Computed values

When MgS in R3m is calculated with HSE06+D3, the V/N is 16.9 Å³/atom. Experimentally, MgS (Fm-3m) has a volume of 17.61 Å³/atom (diffraction).
When monoclinic ordered TlMg<sub>6</sub>Cd<sub>2</sub>In<sub>0.5</sub>Al<sub>0.5</sub>Se<sub>9</sub> in No. 6 is calculated with r2SCAN, the V/N is 27.3 Å³/atom.
We ran r2SCAN on the (10-10) surface of KTa6Se8 in P-3 (slab: large) and found that its r²SCAN adsorption energy of H is -1.27 eV.
When the (10-13) surface of BaPt2Sn in P63/mmc is calculated with r2SCAN, the surface energy is 0.82 J/m2.
When CoNi3 in I4/mmm is calculated with r2SCAN, the density is 9.25 g/cm3, the formation energy ΔE<sub>cp</sub> relative to the most competing phases is 25 meV atom⁻¹, the cohesive energy per atom is 4.66 eV per atom and the total DOS at the Fermi energy is 1.17 per eV per atom.
When rhombohedral rubidium scandium indium oxide (Rb<sub>12</sub>Sc<sub>3</sub>In<sub>11</sub>O<sub>26</sub>) in No. 146 is calculated with r2SCAN, the shear modulus G is 49 GPa and the elastic modulus is 126 GPa.
We ran r2SCAN on a dilute Cu solute in U4Zr5C9 in C2/m and found that its solution enthalpy ΔH<sub>sol</sub> of copper is 2.95 eV, its copper solution energy E<sub>sol</sub> at saturation is 2.95 eV, its V(cell with one Cu solute) − V(pristine cell) is 9.9 Å3 and its excess of the dissolution enthalpy at saturation over its element-referenced value is 0.00 eV.
When orthorhombic Ba2 Hf2 O9 Rb1 Ta1 in No. 63 is calculated with r2SCAN, the net spin moment is 0.00 μB/atom.
We ran r2SCAN on monoclinic Ag1 Cs1 K1 Nb1 S4 in No. 15 and found that its formation enthalpy is -1.22 eV per atom.
When triclinic F1 Gd1 Hf7 O15 in No. 1 is calculated with r2SCAN (remark: the magnetic order is undecided), the net spin moment is 0.29 μB/atom.
When tetragonal Be7 C2 N2 in No. 115 is calculated with r2SCAN, the V/N is 6.8 Å³/atom.
We ran r2SCAN on triclinic tin niobium oxide (Sn<sub>7</sub>Nb<sub>12</sub>O<sub>44</sub>) in No. 2 and found that its net spin moment is 0.00 μB/atom.
When triclinic As1 Cd11 Gd1 O8 S3 in No. 1 is calculated with r2SCAN (remark: the magnetic order is undecided), the highest magnetic moment on any atom is 6.82 μ_B, the J<sub>s</sub> is 0.18 T and the energetic preference for ferromagnetism over the lowest-lying alternative ordering is 0.0 meV per magnetic atom.
We ran r2SCAN on RbNbS2 in P63/mmc and found that its V/N is 21.2 Å³/atom.
We ran r2SCAN on cubic potassium niobium oxide (K<sub>7</sub>Nb<sub>8</sub>O<sub>24</sub>) in No. 221 and found that its V/N is 13.0 Å³/atom.
We ran r2SCAN on the (1 1 0) face of cubic calcium iridium oxide (Ca<sub>4</sub>Ir<sub>6</sub>O<sub>19</sub>) in No. 197 and found that its surface energy is 1.10 J/m2.